First-principles data

monoclinic SbGaSe₂Te (space group Cm, No. 8) (+3.6% uniaxial strain along [001]) was studied in PBE+D3(BJ), where its atomic volume equals 26 Å³/atom. In the lab, unstrained WN (P-6m2) shows a volume of 10.23 Å³/atom (diffraction). Within GGA-PBEsol, δ-WN (space group P-6m2, No. 187) (+3.6% uniaxial strain along [1-100]) is found to have an atomic volume of 10 Å³/atom. rhombohedral ZnMnTe₂ (space group R3m, No. 160) was studied in PET-OMat-S (machine-learned potential) (remark: not the ground state), where its atomic volume equals 31 Å³/atom. rhombohedral WTiN₂ (space group R-3m, No. 166) (at 4 GPa) was studied in PET-OMAD-S (machine-learned potential), where its atomic volume equals 9 Å³/atom. orthorhombic Al₄P₂NSb (space group Pmm2, No. 25) was studied in GGA-PBEsol, where its atomic volume equals 19 Å³/atom. Within r2SCAN meta-GGA, orthorhombic PbZnCu₂S₄ (space group Pmn2₁, No. 31) is found to have an atomic volume of 21 Å³/atom. AlTaSe4 (space group P-6m2) was studied in PBE+D3(BJ), where its atomic volume equals 21 Å³/atom. monoclinic VTi₃O₈ (space group P2/m, No. 10) was studied in MACE-MPA-0 (machine-learned potential), where its atomic volume equals 11 Å³/atom. orthorhombic PtCoW₂P₂ (space group Pmn2₁, No. 31) (-1% biaxial strain in the (001) plane) was studied in GGA-PBE, where its atomic volume equals 13 Å³/atom. Within r²SCAN+rVV10, rhombohedral AlGa₅As₆ (space group R3, No. 146) is found to have an atomic volume of 23 Å³/atom. cubic In₄Mn (space group Im-3m, No. 229) was studied in DFT-LDA, where its atomic volume equals 22 Å³/atom. tetragonal HfTiCN (space group P4/mmm, No. 123) (+1% biaxial strain in the (001) plane) was studied in PET-OMat-S (machine-learned potential), where its atomic volume equals 11 Å³/atom.